Calculated properties

We ran DFT (PBEsol) on magnesium cobalt oxide (MgCoO3) [Pm-3m, #221] and found that its volume is 9.7 Å³ per atom. When MgCAg3 [Pm-3m, #221] is calculated with RPBE, the formation energy is 0.54 eV per atom. When silver lead arsenide (AgPbAs) [P42/mmc, #131] (at 3 GPa) is calculated with DFT (PBEsol), the lattice constant a is 4.849 Å, the lattice constant c is 6.553 Å, the density is 8.404 g/cm³, the mean distance to the nearest neighbour is 2.592 Å, the shortest distance from Ag to its first shell of neighbours is 2.425 Å and the longest distance from Ag to its first shell of neighbours is 2.425 Å. When TeSnO4 [Cmmm] is calculated with DFT (PBEsol), the formation energy is -1.31 eV per atom. When Cd6S3Te2Se [P31m] is calculated with Stillinger-Weber (force field), the lowest optical phonon at the zone centre (negative if imaginary) is 75.43 cm⁻¹. When 10H-ZnS [P63mc] (at 3 GPa) is calculated with Stillinger-Weber (force field), the volume is 19.2 Å³ per atom. In experiments on ZnS (10-layer polytype, P63mc) at ambient pressure, the volume is 19.76 Å³/atom (diffraction). When Cd2SnGeO6 [R3, #146] (on the lattice of Zn2SnGeO6) is calculated with HSE06@PBE, the calculated smallest direct gap is 4.013 eV. When CuBiOTe [P4/nmm, #129] (+2% biaxial strain in the (100) plane, other dimensions held) is calculated with DFT (r2SCAN), the energy relative to the unstrained cell is 7.217 meV/atom and the mean in-plane stress, positive in tension is 3.006 GPa. When Hg4Cr2As3I3 [Pm, #6] (spins ferromagnetic) is calculated with SCAN, the net magnetic moment is 0.66 μB per atom. We ran DFT (PBE) on Sb4GaVS10 [Cm, #8] and found that its formation energy is -0.31 eV per atom. We ran DFT (PBE) on tantalum niobium oxide (TaNbO5) [P21/m, #11] and found that its lattice constant a is 3.860 Å, its lattice constant b is 7.748 Å, its lattice constant c is 6.830 Å, its density is 5.980 g/cm³, its mean distance to the nearest neighbour is 1.933 Å and its β of the conventional cell is 105.9 °. When RbKHg2F6 [P4/mmm] is calculated with SevenNet-l3i5 (machine-learned potential), the lowest optical phonon at the zone centre (negative if imaginary) is -72.15 cm⁻¹.